Computed values

- InAuHf (No. 139), (110) surface, film thickness 7.2 Å: r²SCAN calculated energy band gap 0.0 eV
- UAu2Al2 (Cmme): HSE (remark: not the ground state) calculated energy band gap 0.0 eV
- Al2YbGe2 (No. 164), (0001) surface, film thickness 6.7 Å: r²SCAN+SOC calculated energy band gap 0.0 eV
- GaSeF (No. 58), two-dimensional crystal, 2L: rev-vdW-DF2 calculated energy band gap 2.7 eV
- VCsCl6 (No. 12): GGA-PBEsol calculated energy band gap 0.8 eV
- InLuBa2O5 (No. 8): MGGAC calculated energy band gap 3.5 eV
- HgCd4SeTe4 (No. 44): LDA calculated energy band gap 0.0 eV
- Mn3Ge2 (No. 166), (10-11) surface, film thickness 4.2 Å: GGA-PBEsol (remark: doubtful) calculated energy band gap 0.0 eV
- PdRb2H4 (No. 136), (100) surface, film thickness 5.8 Å: HSE calculated energy band gap 4.1 eV
- Bi2ZnLa6 (No. 189): GGA-PBEsol calculated energy band gap 0.0 eV
- Ga6Te4SeS (No. 8), two-dimensional crystal, 1L: N12 calculated energy band gap 1.7 eV
- In4AlP2Sb3 (C2): HSE12s+SOC calculated energy band gap 0.8 eV
- Ca4Sr3, (101)-oriented film, ~9 Å thick ({710} of the parent cubic lattice): rev-vdW-DF2 calculated energy band gap 0.0 eV
- Ag7Cu2 (P-1), (001) surface, 12.0 Å film: HSE calculated energy band gap 0.0 eV
- HgMgTeSe (No. 6): LMBJ calculated energy band gap 1.2 eV
- Zn3HgSe4 (No. 156): HSE calculated energy band gap 1.2 eV
- Co3Ru2 (No. 71), (001) surface, film thickness 12.6 Å: PBEsol+DMFT calculated energy band gap 0.0 eV
- SnSrS2F (No. 129), (100) surface, film thickness 3.9 Å: HSE calculated energy band gap 0.0 eV
- Sn2AuSb (No. 166), (11-20) surface, film thickness 4.2 Å: r²SCAN calculated energy band gap 0.0 eV
- IrNb, (101)-oriented film, ~9 Å thick, outermost Nb replaced by Ta: LDA calculated energy band gap 0.0 eV
- HfTeH2 (No. 160), (11-20) surface, film thickness 8.9 Å: sX-LDA calculated energy band gap 1.1 eV
- magnesium gallium selenide (No. 111): MGGAC calculated energy band gap 2.5 eV [experiment: MgGa2Se4 (defect chalcopyrite-like, tetragonal, I-4): band gap = 2.96 eV (powder, 300 K, UV-Vis-NIR diffuse reflectance)]
- AlPd2 (No. 139), (110) surface, film thickness 14.5 Å: r²SCAN-L calculated energy band gap 0.0 eV
- SrIrNiSb2 (P4/nmm): HISS calculated energy band gap 0.0 eV